Calculated properties

* CoMoTiMn (P4mm): DFT (LDA) total magnetic moment per atom 0.6 μB/atom
* C7H5Br2NO2 (P-1): rVV10 V/N 12 A^3/atom; vs observed: volume 12.35 Å³/atom (293 K, diffraction)
* CaAg2GeS3Se (P21): DFT-HSE06 density ρ 4.306 g/cm3, mean distance to the closest neighbouring atom 2.380 Å, cell length a 7.038 Å, lattice parameter b 6.666 Å, cell parameter along the c axis 8.283 Å, angle β between the conventional lattice vectors a and c 91.62 deg
* Al2Cu2GeO6 (C2/m): DFT-PBEsol V/N 11 A^3/atom